Simulation summary

Gd2Mg2Sb6Sr3 in Pbam by PBE+U → magnetization M 1.08 μB per atom
MnNi6Pt5 in P4/mmm, -2% isotropic strain within the (001) plane by PBEsol → calculated energy gap 0.00 eV
As2CoMnV2 in R3m by PBE → atomic volume 14.1 Å3/atom
HfTaB2 in P4/mmm, on the lattice of HfTaC2 by rev-vdW-DF2 → calculated energy gap 0.00 eV
GaInN2 in P4/nmm by PET-OMAD-S (machine-learned potential) → G_VRH 86.73 GPa, Young's modulus (Voigt–Reuss–Hill average) 224.0 GPa, elastic stiffness coefficient c11 363.1 GPa, elastic stiffness coefficient c12 54.30 GPa, elastic stiffness coefficient c13 125.8 GPa, elastic stiffness coefficient c33 274.4 GPa
Ba2ZrTe4 in I4/mmm by PET-OMat-S (machine-learned potential) → atomic volume 39.5 Å3/atom
pyrite-type zinc diselenide in Pa-3 by PBEsol → ΔE_f -0.34 eV/atom
NbMn7O12 in Cm by PBE+U → magnetization M 1.50 μB per atom
rhombohedral cesium germanium iodide, +0.5% isotropic strain within the (11-20) plane by PBEsol → lattice constant a 8.293 Å, c-axis lattice parameter 10.55 Å, theoretical density 4.665 g/cm³, mean distance to the closest neighbouring atom 3.035 Å, distance from iodine to the closest atom in its first coordination shell 2.763 Å, distance from I to its farthest first-shell neighbor 2.765 Å [experiment: unstrained CsGeI3 (R3m): a = 8.358, c = 10.61 Å (293 K, diffraction)]
body-centered cubic gold by r2SCAN+rVV10 → mean Fermi speed 14.70 10⁵ m/s, elastic stiffness coefficient c11 153.4 GPa, elastic stiffness coefficient c12 163.2 GPa, elastic stiffness coefficient c44 60.44 GPa
MnMoO4 in Cmmm by PET-OMat-S (machine-learned potential) (remark: doubtful: it relaxed to a cell whose proportions differ from the given one's by over 8%) → atomic volume 11.1 Å3/atom [experiment: MnMoO4 (C2/m): volume = 14.23 Å³/atom (diffraction)]
ordered GaP0.4As0.6 in R3m by HSEsol → calculated min. direct gap 1.714 eV [experiment: GaP0.4As0.6 (alloy, F-43m): band gap = 1.91 eV (300 K)]
molybdenum mononitride (MoN) in P6_3/mmc, +2% isotropic strain within the (0001) plane by PBEsol → density of states at the Fermi energy 0.412 states/eV per atom, E(ε) − E(0) 17.27 meV per atom, avg. in-plane stress (+ = tension) 13.72 GPa
NbO4Ti in I-4m2 by PW91 → magnetization M 0.10 μB per atom
gamma-InSe in R3m, +3% uniaxial strain along [0001] by r2SCAN+D3(BJ)-ATM → atomic volume 30.5 Å3/atom
C3Ge3Si5Ta in Cm by r²SCAN → near-Fermi-level density of states (DOS, window half-width ≈ 0.4 eV) 0.283 states/eV per atom
CuPt-ordered In0.5Ga0.5P in R3m by PBE → theoretical density 4.330 g/cm³, mean distance to the closest neighbouring atom 2.434 Å, lattice constant a 4.053 Å, c-axis lattice parameter 19.93 Å, average P-site bond length (4 nearest neighbors) 2.487 Å
ordered Ge0.5Sn0.5S0.5Se0.5 in R3m by optB88-vdW → ΔE_f -0.44 eV/atom
AgSbSn8 in C222 by LDA (remark: doubtful: it includes the strain energy of another functional's geometry) → ΔE_f 0.05 eV/atom
HfNbO4 in Cmmm by MACE-MPA-0 (machine-learned potential) (remark: without LO-TO splitting) → highest-frequency Γ mode without LO–TO splitting 637 cm^-1
BiSbSe2Te in R3m by HSE06 → calculated energy gap 0.69 eV [experiment: BiSbSe2Te (phase not stated): band gap = 0.3 eV (single crystal, approximate, bulk gap of topological insulator)]
MoS4Zr in P2/m, at 8 GPa by rev-vdW-DF2 → distance from Mo to its farthest first-shell neighbor 2.423 Å, change in cell volume -11.51 %
ordered In0.5Al0.5GaO3 in Cm by PBEsol → ΔE_f -2.05 eV/atom
CoNiSi3V in R3m, ε_[0001] = +1.2%, uniaxial by PBEsol → atomic volume 13.0 Å3/atom
As2Ga2InSb in Imm2, +2% isotropic strain within the (001) plane by PBEsol (remark: without LO-TO splitting) → highest-frequency Γ mode without LO–TO splitting 248 cm^-1
Au3CuSn2 in Immm by r²SCAN → near-Fermi-level density of states (DOS, window half-width ≈ 0.2 eV) 0.313 states/eV per atom
chalcopyrite copper aluminum diselenide in I-42d, +1.5% isotropic strain within the (001) plane by PBEsol (remark: doubtful) → static dielectric constant κ 10.3 [experiment: unstrained CuAlSe2 (I-42d): static permittivity = 8.28 (in the basal plane, polarised infrared reflectivity)]
potassium hexabromoselenate (K2SeBr6) in Fm-3m by MACE-MPA-0 (machine-learned potential) → atomic volume 34.6 Å3/atom [experiment: volume = 30.91 Å³/atom (diffraction)]
GeRuSe4 in Cmmm by MACE-MPA-0 (machine-learned potential) → maximum zone-centre phonon frequency ω_max of the modelled cell 190.3 cm^-1
Co3NiSi8 in C2/m, ε_[010] = -1%, uniaxial by r²SCAN → atomic volume 12.5 Å3/atom
calcio-olivine (dicalcium silicate), -4.5% isotropic strain within the (001) plane by PBEsol → electron band mass 0.56 m₀
zinc-blende indium phosphide in F-43m, -1% isotropic strain within the (001) plane by HSE06 → calculated energy gap 1.36 eV [experiment: unstrained InP (F-43m): band gap = 1.35 eV (300 K)]